Formula  Space group  Case  Theory  Remark  Highest zone-center phonon frequency [cm⁻¹]  experimental value
ordered Ta<sub>0.5</sub>Nb<sub>0.5</sub>B  P-6m2, hexagonal  -  PBEsol  without LO-TO splitting  609  -
L10 PtZn  -  under an applied pressure of 2.5 GPa  PET-OMAD-S (machine-learned potential)  without LO-TO splitting  209  -
2H-aluminum nitride  -  -2.25% isotropic strain within the (0001) plane  PBEsol  without LO-TO splitting  735  AlN (F-43m): highest zone-centre phonon = 646 cm⁻¹ (film, infrared spectroscopic ellipsometry)
NaH  Fm-3m  at 3 GPa  PBEsol  without LO-TO splitting  631  NaH (Fm-3m) at ambient pressure: highest zone-centre phonon = 500.3 cm⁻¹ (powder, zone-centre TO phonon)